Calculations on AlBN2 (P-4m2) with DFT (LDA) yield an average volume per atom of 8 Å³ per atom.
Calculations on HfWSi (P3m1, trigonal) with DFT-PBE yield a heat of formation of 0.0 eV atom⁻¹.
With DFT (LDA), we obtain for KYO2 (R-3m) (on the lattice of KLaO2) an arithmetic mean of the Voigt and Reuss shear moduli of 39.67 GPa, a Hill-averaged Young's modulus of 92.25 GPa, an elastic tensor component C11 of 130.6 GPa, an elastic tensor component C12 of 20.85 GPa and an elastic tensor component C13 of 8.54 GPa.
Calculations on CSi₃ (P3m1, trigonal) with WC yield a N(E) within ~0.2 eV of EF of 0.232 states/eV per atom and an average band velocity magnitude at EF of 5.622 10⁵ m/s.
With DFT-PBEsol, we obtain for SiGe (R-3m) an incompressibility of 81 GPa.
Calculations on ordered Mg₀.₂₅Cd₀.₇₅O (Pm3̄m, cubic) with DFT-PBEsol yield an elastic Debye temperature θD of 412.0 K.
Calculations on ScPd₂Ga (Fm3̄m, cubic) with PET-OMAD-S (machine-learned potential) yield a polycrystalline longitudinal elastic wave velocity vl of 4.419 km s⁻¹, a speed of sound (shear waves, polycrystal) of 1.764 km s⁻¹ and an elastic Debye temperature θD of 238.2 K.
Calculations on ordered In₀.₅Ga₀.₅P (P3m1, trigonal) with DFT-PBE yield an average volume per atom of 24 Å³ per atom.
With DFT-PBEsol, we obtain for GaAl₂NP₂ (P3m1, trigonal) (-2.25% (0001) biaxial strain) (remark: without LO-TO splitting) a highest phonon wavenumber at q = 0 (without LO–TO splitting) of 580 1/cm.
Calculations on PtCu₃ (Pmmm, orthorhombic) with SevenNet-l3i5 (machine-learned potential) yield an average volume per atom of 13 Å³ per atom.
Calculations on B1 niobium(IV) carbide (+0.75% uniaxial strain parallel to [001]) with MEAM (force field) yield an average volume per atom of 12 Å³ per atom. In experiments on unstrained NbC (Fm-3m), the volume is 11.16 Å³/atom (diffraction).
With DFT-PBEsol, we obtain for Heusler MgNi₂In (Fm3̄m, cubic) a crystal density of 7.513 g cm⁻³, a mean NN distance of 2.641 Å, a unit cell dimension a of 6.098 Å and a mean Ni-site bond distance (CN = 8) of 2.641 Å. When MgNi2In (Fm-3m) is measured, a = 6.167 Å (Cu2MnAl type).